When perovskite CaTiO<sub>3</sub> [Pnma, orthorhombic] is calculated with DFT (PBEsol) (remark: without LO-TO splitting), the top zone-centre optical mode is 792 cm⁻¹. We ran PET-OMat-S (machine-learned potential) on FeCoNi<sub>2</sub> [Imm2, orthorhombic] (remark: without LO-TO splitting) and found that its top zone-centre optical mode is 295 cm⁻¹. We ran PET-OMat-S (machine-learned potential) on Ti<sub>3</sub>Ir<sub>2</sub>Cu<sub>2</sub>Al [Pmm2, orthorhombic] (remark: without LO-TO splitting) and found that its top zone-centre optical mode is 319 cm⁻¹. We ran SG4 on HfNbMnFe [F-43m] (remark: without LO-TO splitting) and found that its top zone-centre optical mode is 256 cm⁻¹. We ran MACE-MPA-0 (machine-learned potential) on BaRhSO<sub>6</sub> [P312, trigonal] (remark: without LO-TO splitting) and found that its top zone-centre optical mode is 672 cm⁻¹. When Pd2AgSb [P4/mmm] is calculated with DFT (r2SCAN) (remark: without LO-TO splitting), the top zone-centre optical mode is 173 cm⁻¹. When BaSrCu<sub>2</sub>S<sub>2</sub>F<sub>2</sub> [P4mm, tetragonal] is calculated with vdW-DF2 (remark: without LO-TO splitting), the top zone-centre optical mode is 292 cm⁻¹. When MgTaIr<sub>2</sub> [P4/mmm, tetragonal] is calculated with DFT (PBEsol) (remark: without LO-TO splitting), the top zone-centre optical mode is 351 cm⁻¹. We ran PET-OMat-S (machine-learned potential) on CoFe8Pt3 [P2/m] (remark: without LO-TO splitting) and found that its top zone-centre optical mode is 263 cm⁻¹. We ran MACE-MPA-0 (machine-learned potential) on K<sub>2</sub>OsO<sub>2</sub>F<sub>4</sub> [C2/m, monoclinic] (remark: without LO-TO splitting) and found that its top zone-centre optical mode is 973 cm⁻¹. When Ta2W3Pb [Cmmm] is calculated with PET-OMAD-S (machine-learned potential) (remark: without LO-TO splitting), the top zone-centre optical mode is 198 cm⁻¹. We ran SevenNet-0 (machine-learned potential) on NpS [Fm-3m] (remark: without LO-TO splitting) and found that its top zone-centre optical mode is 204 cm⁻¹. We ran MACE-MPA-0 (machine-learned potential) on MgAlSc<sub>8</sub>Cd<sub>2</sub>Zn<sub>4</sub> [P2/m, monoclinic] (remark: without LO-TO splitting) and found that its top zone-centre optical mode is 261 cm⁻¹. When In<sub>6</sub>N<sub>3</sub>As<sub>2</sub>Sb [Cm, monoclinic] is calculated with PET-MAD-S 1.6 (machine-learned potential) (remark: without LO-TO splitting), the top zone-centre optical mode is 533 cm⁻¹. When ScZnAlSn [Pmmm, orthorhombic] is calculated with SevenNet-l3i5 (machine-learned potential) (remark: without LO-TO splitting), the top zone-centre optical mode is 229 cm⁻¹. We ran PET-OMat-S+D3(BJ) (machine-learned potential) on C<sub>5</sub>H<sub>9</sub>NO<sub>3</sub>S [P1, triclinic] (under an applied pressure of 4.5 GPa) (remark: without LO-TO splitting) and found that its top zone-centre optical mode is 3301 cm⁻¹. When C5H9NO3S (P1) at ambient pressure is measured, the highest zone-centre phonon is 3390 cm⁻¹ (FTIR). We ran MACE-MPA-0 (machine-learned potential) on Pb3GeO5 [P-43m] (remark: without LO-TO splitting) and found that its top zone-centre optical mode is 690 cm⁻¹. When Mg<sub>2</sub>In<sub>6</sub>N [Fm-3m, cubic] is calculated with DFT (PBEsol) (remark: without LO-TO splitting), the top zone-centre optical mode is 186 cm⁻¹. We ran SevenNet-0 (machine-learned potential) on Be<sub>2</sub>ZnSe<sub>2</sub>Te [I-4m2, tetragonal] (remark: without LO-TO splitting) and found that its top zone-centre optical mode is 515 cm⁻¹. When W<sub>2</sub>S<sub>2</sub>TeSe [Imm2, orthorhombic] is calculated with PET-MAD-S 1.6 (machine-learned potential) (remark: without LO-TO splitting), the top zone-centre optical mode is 415 cm⁻¹. When Ga2Al4AsBi5 [P3m1] is calculated with PET-OMAD-S (machine-learned potential) (remark: without LO-TO splitting), the top zone-centre optical mode is 326 cm⁻¹. We ran DFT (PBEsol) on In<sub>2</sub>BAl<sub>5</sub>N<sub>8</sub> [Cm, monoclinic] (remark: without LO-TO splitting) and found that its top zone-centre optical mode is 854 cm⁻¹. We ran PET-OMat-S (machine-learned potential) on Sc2MnTiO6 [R3] (remark: without LO-TO splitting) and found that its top zone-centre optical mode is 645 cm⁻¹. We ran DFT (r2SCAN) on Na<sub>2</sub>InAlS<sub>4</sub> [I-4, tetragonal] (remark: without LO-TO splitting) and found that its top zone-centre optical mode is 443 cm⁻¹.